r²SCAN predicts that K3RbHgP2 [R3m] has a density of 2.983 g/cm³, a mean distance to the nearest neighbour of 2.948 Å, a lattice constant a of 5.699 Å, a lattice constant c of 27.62 Å and a mean distance from the Hg site to its 2 nearest neighbours of 2.394 Å.

r²SCAN gives CaCuFeGe2 [I-4m2] (remark: not the ground state) a density of states within about 0.2 eV of the Fermi level of 0.546 states/eV per atom, a spin polarisation near the Fermi level of -40.18 % and a largest spin moment on one atom of 2.828 μB.

PBEsol gives NiPtRh [P3m1] a volume of 13.3 Å³/atom.

PBEsol gives NiPtRu4 [Pm] a volume of 13.2 Å³/atom.

PBEsol predicts that ordered Si1.5Ge0.5C3 [Cm] (+1.2% uniaxial strain along [100]) has a volume of 9.9 Å³/atom.

LAK gives AsBaSb [P2_1/m] (remark: doubtful) a density of states within about 0.2 eV of the Fermi level of 0.282 states/eV per atom.

PET-OMat-S (machine-learned potential) predicts that CoFe4Ti [F-43m] has a lowest optical phonon at the zone centre (negative if imaginary) of 117.6 cm⁻¹.

r²SCAN predicts that TiW2CrN4 [P3m1] (P3m1 order with 14% unlike pairs) has a formation energy of -0.71 eV/atom.

PBEsol+DMFT predicts that AlO6V2 [C2/m] has a largest lasting moment of a d shell in the paramagnet of 0.426 μB, a largest instantaneous moment of a d shell of 1.514 μB and a mass enhancement of the quasiparticles of 1.627.

HSE06 predicts that Au2PtSc3 [P4/mmm] has a volume of 18.9 Å³/atom.

revTPSS predicts that Ti4PdCu [Cmmm] (remark: doubtful: it includes the strain energy of another functional's geometry) has an energy relative to the P4/mmm structure of 4.12 meV/atom.

HSE06+BSE gives Br3KYb [Pm-3m] (+0.75% biaxial strain in the (111) plane) a refractive index at 589 nm with excitons of 1.877.

PET-MAD-S 1.6 (machine-learned potential) predicts that Cu2GeS4Zn [Ama2] has a volume of 18.6 Å³/atom.

OFR2 predicts that EuSe2 [I4/mmm] (remark: doubtful) has a density of states within about 0.2 eV of the Fermi level of 1.611 states/eV per atom.

MACE-MPA-0 (machine-learned potential) predicts that Mn2NiPd3 [C2/m] has a shear modulus (Hill average) of 55.41 GPa, a Young's modulus (Hill average) of 146.2 GPa, a Poisson's ratio (Hill average) of 0.319, a longitudinal speed of sound in a polycrystal of 4.752 km/s, a transverse speed of sound in a polycrystal of 2.448 km/s and an elastic Debye temperature of 333.9 K.

PET-OMat-S (machine-learned potential) predicts that Al3Mn4 [I4/mmm] has a formation energy of -0.24 eV/atom.

SG4 predicts that ordered HgS0.4Te0.6 [I-4m2] (+2.25% shear strain between [001] and [110]) has an energy relative to the unstrained cell of 0.710 meV/atom and a shear stress of 0.325 GPa.

rev-vdW-DF2 gives C4O4Os [Ibam] (remark: doubtful) an electron effective mass of 1.50 m_e.

MACE-MPA-0 (machine-learned potential) predicts that Ca3N2 [C2/m] has a volume of 17.4 Å³/atom.

HSE06+D3(BJ) gives Br4C4S3 [P-1] (on the lattice of C4Cl4S3) a calculated smallest direct gap of 2.510 eV.

In experiments on unstrained Si (Fd-3m), the volume is 20.02 Å³/atom (300 K, diffraction). PBEsol predicts that lonsdaleite Si (-3.6% biaxial strain in the (11-20) plane) has a volume of 19.1 Å³/atom.

r²SCAN+SOC predicts that AlSc6Sn [P4/mmm] (+3% shear strain between [001] and [100]) has a density of states within about 0.2 eV of the Fermi level of 1.690 states/eV per atom, an energy relative to the unstrained cell of 3.191 meV/atom and a shear stress of 1.517 GPa.

PBEsol+DMFT predicts that Al4Co2IrNi [R-3m] has a largest lasting moment of a d shell in the paramagnet of 0.362 μB, a largest instantaneous moment of a d shell of 1.357 μB and a mass enhancement of the quasiparticles of 1.529.

r²SCAN predicts that As2Co2Lu [I4/mmm] has a formation energy of -0.65 eV/atom.